Within r²SCAN, a ScHf(20-23) slab [P-6m2] is found to have a surface energy of 1.64 J/m².
Within r2SCAN, with independent particles, 6H-perovskite Ba3MgIr2O9 is found to have a film's extinction coefficient k at 248 nm of 0.24 and a film's refractive index n at 248 nm of 2.34.
CuMg2GaSe4 [I-4] was studied in r²SCAN, where its bulk modulus equals 58 GPa.
La2Zn17 [R-3m] was studied in r²SCAN, where its volume equals 16.3 Å³ per atom. Experimentally, it has a volume of 16.89 Å³/atom (diffraction).
Fe4Ti2O9 [Cc] was studied in derived from Berry phases for the Born charges (r2SCAN+U), where its largest principal Born charge of Ti equals 6.02 e.
Within r²SCAN, a Mo4Ru(11-26) slab [R-3m] is found to have a surface energy of 3.02 J/m².
La3Si6N11 [P4bm] was studied in r²SCAN, where its net magnetic moment equals 0.00 μB per atom.
Zr2CN [R-3m] was studied in linear response in r2SCAN, where its electron-phonon coupling λ equals 0.49.
Within r²SCAN, a Th5AsS4(105) slab [Immm] is found to have a surface energy of 0.86 J/m².
Within Boltzmann equation in the hybrid HSE06, Cu6ZnFe2Ge3S12 [I-4] (temperature: 300) (remark: without scattering by spins) is found to have a mean lattice thermal conductivity at 300 K by the Boltzmann equation in HSE06 of 5.80 W/(m K), a lattice thermal conductivity in its worst direction at 300 K by the Boltzmann equation in HSE06 of 5.72 W/(m K) and a ratio of the best direction's lattice thermal conductivity to the worst's at 300 K by the Boltzmann equation in HSE06 of 1.04.
Sr2SbBr [R-3m] was studied in r2SCAN's bands fitted to HSE06's (with spin-orbit coupling), where its band gap of the bands used, in HSE06 with spin-orbit coupling equals 1.42 eV.
Cu3Ga3SnSe8 [P-4] was studied in r²SCAN, where its shear modulus equals 28 GPa and its Young's modulus equals 70 GPa.